| Formula | Space group | System | Functional | Remark | Volume per atom [Å³/atom] | measured |
|---|---|---|---|---|---|---|
| Ta₆WSi₇ | No. 12 | - | LDA | - | 15 | - |
| β-rhenium tetrachloride | No. 13 | -1% strain applied along the [001] axis | PBE+D3(BJ) | - | 24 | - |
| cubic magnesium stannide | - | at 1 GPa | PBEsol | - | 25 | Mg2Sn (Fm-3m) at ambient pressure: volume = 25.80 Å³/atom (diffraction) |
| BaPbSn₂O₆ | No. 123 | - | r2SCAN | - | 14 | - |
| rutile (titania) | - | -1% strain applied along the [100] axis | PBE | - | 11 | unstrained TiO2 (P42/mnm): volume = 10.39 Å³/atom (300 K, diffraction) |
| Mn₂FeCuSb₂ | No. 160 | - | PBE | - | 18 | - |
| Ni₄Sn₃Si | No. 6 | biaxial ε∥ = -1.5%, (010) plane | r2SCAN | - | 15 | - |
| Cu₃Zn₂ | No. 166 | biaxial ε∥ = +4.5%, (0001) plane | PET-OMAD-S (machine-learned potential) | - | 13 | - |
| mercuric telluride | No. 216 | - | r2SCAN | - | 36 | volume = 33.50 Å³/atom (diffraction) |
| SnSi₂O₆ | No. 15 | biaxial ε∥ = -0.5%, (100) plane | rigid-ion Morse (force field) | - | 12 | - |
| RhIrO₄ | No. 31 | +0.75% strain applied along the [100] axis | PBEsol | - | 10 | - |
| ScBi₂FeO₆ | No. 146 | - | PET-OMat-S (machine-learned potential) | not the ground state | 13 | - |
| pyrochlore cadmium pyrotantalate | - | biaxial ε∥ = +3%, (001) plane | CHGNet 0.3.0 (machine-learned potential) | - | 14 | unstrained Cd2Ta2O7 (Fd-3m): volume = 12.71 Å³/atom (diffraction) |
| HfTi₇Si₈ | No. 69 | - | PBEsol | - | 15 | - |
| MgZn3O4 | P3m1 | -2% uniaxial strain along [0001] | PET-MAD-S 1.6 (machine-learned potential) | - | 12 | - |
| Cs₂NaSbCl₆ | No. 123 | P4/mmm-type order, 67% pairs of dissimilar atoms | PBEsol | - | 31 | - |
| TaWAl₂N₄ | No. 156 | - | PET-MAD-S 1.6 (machine-learned potential) | - | 11 | - |
| TiIrCoNi | No. 47 | - | TPSS | - | 12 | - |
| λ-tantala | - | at 10 GPa | PET-MAD-S 1.6 (machine-learned potential) | - | 12 | Ta2O5 (Pmmm) at ambient pressure: volume = 12.73 Å³/atom (diffraction) |
| LiFe₂ZnAs₂ | No. 51 | biaxial ε∥ = +1%, (001) plane | PBEsol | - | 14 | - |
| Co₃NiSiGe | No. 6 | - | SevenNet-0 (machine-learned potential) | - | 11 | - |
| rock-salt KBr | Fm-3m | - | r2SCAN+D4 | - | 36 | volume = 35.69 Å³/atom (diffraction) |
| Pb3Zr2TiO9 | Amm2 | -4.5% biaxial strain in the (100) plane | MACE-MPA-0 (machine-learned potential) | - | 14 | - |
| InGaPAs | No. 8 | - | MACE-MPA-0 (machine-learned potential) | - | 25 | - |
| CaTl₂Sn | No. 123 | - | PET-OMAD-S (machine-learned potential) | - | 27 | - |
| HfTi₃O₈ | No. 8 | biaxial ε∥ = -2.25%, (001) plane | PET-OMAD-S (machine-learned potential) | - | 12 | - |
| CdZnSn4O10 | Amm2 | +2% biaxial strain in the (010) plane | MACE-MPA-0 (machine-learned potential) | - | 14 | - |
| Ru₄GeSi₃ | No. 146 | biaxial ε∥ = +3.6%, (112̄0) plane | PBEsol | - | 14 | - |
| hexagonal GaTe | P63/mmc | - | rev-vdW-DF2 | - | 31 | GaTe (C2/m): volume = 29.94 Å³/atom (diffraction) |
| Sn₂SiGeO₈ | No. 1 | biaxial ε∥ = +0.8%, (010) plane | PBEsol | - | 18 | - |
| NaInB₂C₂ | No. 164 | - | PBEsol | - | 11 | - |
| Ba3ZrTi2O9 | Pmm2 | -1% uniaxial strain along [001] | rigid-ion Morse (force field) | doubtful | 13 | - |